At the PW91 level, GeO4Si (space group P-421m, no. 113) shows a theoretical VBM–CBM gap of 3.29 eV.
At the HSE06@PBE level, As4HfMg2Si (space group I-4, no. 82) shows a theoretical VBM–CBM gap of 1.72 eV.
According to LDA, In2S2Te (space group Imm2, no. 44) has a theoretical VBM–CBM gap of 0.00 eV.
According to SCAN, a (11-20)-oriented surface of Cd2HgSeTe2 (space group P3m1, no. 156) (4.5 Å thick film) has a theoretical VBM–CBM gap of 1.76 eV.
At the TPSS level, ScSi2V (space group Pmn21, no. 31) shows a theoretical VBM–CBM gap of 0.00 eV.
At the HSE06 level, YAlN2 (space group R3m) shows a theoretical VBM–CBM gap of 2.90 eV.
According to HSE06@PBE, a (001)-oriented surface of rock-salt barium oxide (16.8 Å thick film) has a theoretical VBM–CBM gap of 3.35 eV. When bulk BaO (NaCl structure, Fm-3m) is measured, the band gap is 3.98 eV (2 K, direct, at X).
At the HSE06 level, AlAs2Ga (space group Pmn21, no. 31) shows a theoretical VBM–CBM gap of 1.74 eV.
At the r²SCAN level, a (10-10)-oriented surface of WZ indium phosphide (14.4 Å thick film) shows a theoretical VBM–CBM gap of 1.36 eV. Measurements on InP (wurtzite, P63mc) find a band gap of 1.49 eV (nanostructure, 10 K, transient Rayleigh scattering).
At the LDA level, hcp Sr (space group P63/mmc) shows a theoretical VBM–CBM gap of 0.00 eV. As measured, Sr (phase not stated) has a band gap of 0 eV (metallic, no gap).
According to AM05, the (11-20) surface of Li3LaCSe (space group P3m1) (10.1 Å film) has a theoretical VBM–CBM gap of 1.23 eV.
At the HSE03 level, In5P2AsSb2 (space group Cm) shows a theoretical VBM–CBM gap of 0.28 eV.
At the HSE06 level, Ruddlesden–Popper cesium tetrachlorocadmate shows a theoretical VBM–CBM gap of 4.48 eV. As measured, Cs2CdCl4 (Ruddlesden-Popper n=1, I4/mmm) has an optical gap of 4.91 eV (nanostructure, 11 nm, diffuse reflectance UV-vis).
According to HSE06@PBE, Zn2SSe (space group R3m) has a theoretical VBM–CBM gap of 2.58 eV.
According to PBE+D3(BJ), GaInSe2 (space group Cm, no. 8) has a theoretical VBM–CBM gap of 0.49 eV.
At the HSEsol level, Sb4Se3Te3 (space group C2/m, no. 12) (remark: doubtful: the step to a band edge, which was taken from another method's bands, may not hold here) shows a theoretical VBM–CBM gap of 0.00 eV. Experimentally, Sb2Se1.5Te1.5 (alloy) has an optical gap of 0.09 eV (optical properties).
According to HSE03, the (10-10) surface of wurtzite AlAs (space group P63mc) (10.5 Å film) has a theoretical VBM–CBM gap of 2.09 eV. Experimentally, bulk AlAs (F-43m) has a band gap of 2.16 eV.
At the HSE06@PBE level, an isolated sheet of C5Si3 (space group Cm, no. 8) (N = 2 layers) (remark: doubtful: the k-points may have missed a band edge, or a crossing of bands) shows a theoretical VBM–CBM gap of 1.56 eV.
According to r²SCAN, a (010)-oriented surface of AlCuNi (space group Cm, no. 8) (6.8 Å thick film) has a theoretical VBM–CBM gap of 0.00 eV.
According to r2SCAN+rVV10, Al3GaN6ScY (space group C2, no. 5) has a theoretical VBM–CBM gap of 2.19 eV.
According to PBE, galena (lead(II) sulfide) (space group Fm-3m, no. 225) has a theoretical VBM–CBM gap of 0.30 eV. In the lab, PbS (Fm-3m) shows a band gap of 0.41 eV (bulk).
At the GLLB-SC level, CuPt-ordered AsGa2P shows a theoretical VBM–CBM gap of 1.41 eV. As measured, GaP0.5As0.5 (alloy, F-43m) has a band gap of 2.05 eV.
At the r²SCAN level, an isolated sheet of Mo3ReS8 shows a theoretical VBM–CBM gap of 0.00 eV.
According to LDA, hafnon (hafnium silicate) has a theoretical VBM–CBM gap of 5.42 eV. As measured, HfSiO4 (amorphous) has a band gap of 6.0 eV.